DFT results

compound, space group, theory, result, observed
nickel zirconium nitride (NiZr2N2), I4/mmm, PBEsol, ρ 7.55 g cm⁻³; E_compound − E_competing phases -4 meV atom⁻¹; DOS at EF 0.42 per eV per atom, -
ilmenite-type CaSnO3, -, rev-vdW-DF2, average volume per atom 13.5 Å³/atom, volume 13.29 Å³/atom (diffraction)
Y2CoSi2, C2/m, r²SCAN, average volume per atom 18.9 Å³/atom, -
manganese iridium oxide (MnIrO4), I4_1md, r²SCAN, maximum local magnetic moment 2.43 μB; Js 0.00 T; energy change from FM to the most stable non-FM ordering -30 meV per magnetic atom, -